{"formula": "Rh4NiPtAl6", "sg": "P4/mmm", "xc": "PET-OMat-S (machine-learned potential)", "remark": "without LO-TO splitting", "highest optical phonon frequency at Γ [1/cm]": 384}
{"formula": "KTlCdZrS4", "sg": "I222", "xc": "r2SCAN", "computed band gap [eV]": 2.85}
{"formula": "AgNaC2", "sg": "#131", "xc": "r2SCAN", "hole effective mass (harmonic mean over directions) [m_e]": 1.436}
{"formula": "Mo3ZrSe2Te6", "sg": "#156", "xc": "rev-vdW-DF2", "cell volume per atom [Å3/atom]": 25.4}
{"formula": "SnZrCu4Te6", "sg": "#8", "xc": "MACE-MPA-0 (machine-learned potential)", "cell volume per atom [Å3/atom]": 29.5}
{"formula": "In3CuSr", "sg": "#107", "xc": "r2SCAN", "cell volume per atom [Å3/atom]": 24.9}
{"formula": "Co5Cu", "sg": "#65", "xc": "r2SCAN", "DOS within ~0.2 eV of EF [states/eV per atom]": 0.670, "spin polarization around the Fermi energy [%]": -61.10, "largest local magnetic moment (spin contribution) [Bohr magnetons]": 1.991}
{"formula": "δ-Ni3Nb", "case": "strained +2.25% in shear between [010] and [100]", "xc": "r2SCAN+rVV10+SOC", "DOS within ~0.2 eV of EF [states/eV per atom]": 0.616}
{"formula": "Zr2Ti2CN3", "sg": "R3m", "xc": "PBEsol", "cell volume per atom [Å3/atom]": 10.8}
{"formula": "AlLuO3", "sg": "#160", "xc": "Hartree-Fock", "computed smallest direct gap [eV]": 14.97}
{"formula": "CoY", "sg": "#194", "case": "using the YRu cell parameters", "xc": "r2SCAN", "computed band gap [eV]": 0.00}
{"formula": "TiSe2", "sg": "#12", "observed": "TiSe2 (P-3m1): volume 21.80 Å³/atom (diffraction)", "xc": "r2SCAN", "cell volume per atom [Å3/atom]": 25.7}
{"formula": "Ga5Co2Sr", "sg": "#71", "xc": "PBEsol", "remark": "without LO-TO splitting", "highest optical phonon frequency at Γ [1/cm]": 334}
{"formula": "Al3B5N5As3", "sg": "P3m1", "xc": "mBEEF", "E_form [eV per atom]": -0.38}
{"formula": "μ-Nb6Co7", "sg": "R-3m", "xc": "vdW-DF2", "DOS within ~0.4 eV of EF [states/eV per atom]": 1.404, "spin polarization around the Fermi energy [%]": -1.72, "largest local magnetic moment (spin contribution) [Bohr magnetons]": 0.577}
{"formula": "InI3", "case": "nanosheet", "xc": "HLE17", "remark": "doubtful", "hole effective mass (harmonic mean over directions) [m_e]": 0.945}
{"formula": "Sc3Zr3MnSb2", "sg": "P-62m", "case": "at 2 GPa", "xc": "PBEsol", "computed band gap [eV]": 0.00}
{"formula": "Ru3Nb3Ge2Si", "sg": "#157", "xc": "mBEEF", "DOS within ~0.2 eV of EF [states/eV per atom]": 0.579}
{"formula": "Sc2CoAl4Ge2", "sg": "I4/mmm", "case": "-3.6% biaxial strain in the (100) plane", "xc": "r2SCAN", "cell volume per atom [Å3/atom]": 15.9}
{"formula": "Mg3AuCa", "sg": "#107", "xc": "MACE-MPA-0 (machine-learned potential)", "lowest zone-center optical phonon frequency (negative if imaginary) [1/cm]": 84.85}
{"formula": "Al6MoNb", "sg": "#123", "case": "-3% axial strain in the [001] direction", "xc": "mBEEF", "cell volume per atom [Å3/atom]": 14.9}
{"formula": "WZn2O4", "sg": "#15", "xc": "r2SCAN", "hole effective mass (harmonic mean over directions) [m_e]": 0.502}
{"formula": "NbAl3O7", "sg": "#62", "xc": "HSE06", "computed band gap [eV]": 4.17}
{"formula": "ZnSe", "sg": "#194", "observed": "ZnSe (F-43m): band gap 2.58 eV (298 K, direct)", "xc": "HSE06", "remark": "doubtful", "computed band gap [eV]": 0.67}
{"formula": "MnCoPd2Ge8", "sg": "I4mm", "xc": "PBEsol+DMFT", "remark": "not the ground state", "largest long-lived d-shell local moment in the paramagnetic state [Bohr magnetons]": 2.552, "largest instantaneous d-shell moment m_inst [Bohr magnetons]": 2.966}
{"formula": "InSb2Se4", "sg": "C2/m", "case": "C2/m order with 47% unlike pairs", "xc": "optB88-vdW", "remark": "doubtful: it includes the strain energy of another functional's geometry", "relative energy taking the C2/m atomic ordering with 40% unlike-species pairs as zero [meV per atom]": 5.892}
{"formula": "TiAu2Zn", "sg": "P4/mmm", "case": "on the lattice of TiAu2Al", "xc": "r2SCAN-L", "magnetic moment [μB/atom]": 0.27}
{"formula": "Pb2Zn3HgTe6", "sg": "C2/m", "xc": "PBEsol", "E_form [eV per atom]": -0.19}
{"formula": "TiTe3Se", "sg": "#40", "xc": "PBEsol", "computed band gap [eV]": 0.00}
{"formula": "Cr2InTaO6", "sg": "R3", "xc": "HSE06", "remark": "doubtful: differences from other cells or methods may come from unequal k-meshes, smearings or other settings", "largest local magnetic moment (spin contribution) [Bohr magnetons]": 3.853}
{"formula": "NdAuIn3", "sg": "I4mm", "xc": "PBEsol", "DOS within ~0.2 eV of EF [states/eV per atom]": 1.258, "spin polarization around the Fermi energy [%]": 74.16, "largest local magnetic moment (spin contribution) [Bohr magnetons]": 3.236}
{"formula": "Ga2Al4AsBi5", "sg": "P3m1", "xc": "r2SCAN", "crystal density [g/cc]": 6.205, "mean nearest-neighbour distance [Å]": 2.675, "lattice parameter a [Å]": 4.420, "lattice parameter c [Å]": 21.63, "⟨d⟩ from the Bi site to its 4 NNs [Å]": 2.730}